Calculated properties

r²SCAN+SOC run on CsTe2Y in R-3m, #166 finished: band gap Eg including spin-orbit coupling (r2SCAN) = 1.32 eV
r²SCAN+SOC run on C14H13NO7 in P21, #4 finished: band gap Eg including spin-orbit coupling (r2SCAN) = 2.51 eV
r²SCAN+SOC run on tetragonal lutetium pyrogermanate finished: band gap Eg including spin-orbit coupling (r2SCAN) = 4.29 eV
r²SCAN+SOC run on AgCl8Cs3Mg2 in P-3m1, #164 finished: band gap Eg including spin-orbit coupling (r2SCAN) = 4.23 eV
r²SCAN+SOC run on CsK2LiH4 in Cmcm finished: band gap Eg including spin-orbit coupling (r2SCAN) = 3.81 eV
r²SCAN+SOC run on Rb4Ag2SbAs in Amm2 finished: band gap Eg including spin-orbit coupling (r2SCAN) = 1.48 eV
r²SCAN+SOC run on Ba4ORbSb3 in I4/mcm, #140 finished: band gap Eg including spin-orbit coupling (r2SCAN) = 1.16 eV
r²SCAN+SOC run on Cs3La(AsO4)2 in P-3m1 finished: band gap Eg including spin-orbit coupling (r2SCAN) = 4.85 eV
r²SCAN+SOC run on ClI3Rb4 in Cmmm, #65 finished: band gap Eg including spin-orbit coupling (r2SCAN) = 4.12 eV
r²SCAN+SOC run on CsF6NaSe in P312, #149 finished: band gap Eg including spin-orbit coupling (r2SCAN) = 4.75 eV
r²SCAN+SOC run on Rb2PtI6 in Fm-3m finished: band gap Eg including spin-orbit coupling (r2SCAN) = 0.40 eV; vs experimental value: band gap = 1.33 eV (powder)
r²SCAN+SOC run on Se3Sr in P21, #4 finished: band gap Eg including spin-orbit coupling (r2SCAN) = 1.13 eV
r²SCAN+SOC run on Ca3AlSb3 in Cmce finished: band gap Eg including spin-orbit coupling (r2SCAN) = 0.54 eV; vs experimental value: Ca3AlSb3 (Pnma): band gap = 0.65 eV
r²SCAN+SOC run on CdF7NaZn2 in Imma, #74 finished: band gap Eg including spin-orbit coupling (r2SCAN) = 3.35 eV
r²SCAN+SOC run on As3Ba3Ga in Pnma, #62 finished: band gap Eg including spin-orbit coupling (r2SCAN) = 0.97 eV
r²SCAN+SOC run on C15H13NO2 in P-1 finished: band gap Eg including spin-orbit coupling (r2SCAN) = 1.62 eV